Crystal & Symmetry & System & Theory & Remark & Calculated bandgap [eV] & experiment \\
\hline
TiHfC & No. 69 & - & HSE06 hybrid DFT & - & 0.00 & - \\
CaMg2Pt2 & I4/mmm & on the lattice of CaMg2Au2 & DFT-LDA & - & 0.00 & - \\
LiRb2CsF4 & No. 44 & - & PBE0 & - & 7.77 & - \\
NbHfZrN3 & No. 156 & (0001)-plane biaxial strain: -0.75% & HSE06 hybrid DFT & - & 0.00 & - \\
BaP3 & No. 14 & - & DFT (PBEsol) & - & 1.23 & - \\
WIr & I41/amd & - & r2SCAN+rVV10 & - & 0.00 & - \\
Sc2CuAsS2 & No. 119 & - & r2SCAN meta-GGA & - & 1.06 & - \\
W3Ru & Pm-3n & - & HSE12s & - & 0.00 & - \\
SnSrSSe & No. 25 & - & HSE06 hybrid DFT & - & 0.63 & - \\
cadmium(II) sulfide (CdS) & No. 152 & - & HSE06 hybrid DFT & doubtful: the cell's symmetry or starting geometry may have kept it from a lower structure & 1.61 & CdS (phase not stated): band gap = 2.4 eV (bulk macrocrystals) \\
C40 titanium disilicide & No. 180 & - & HISS & - & 0.00 & TiSi2 (Fddd): band gap = 0 eV (a metal, no gap) \\
SnCdCu2SeTe3 & No. 8 & - & HSE06 hybrid DFT & - & 0.68 & - \\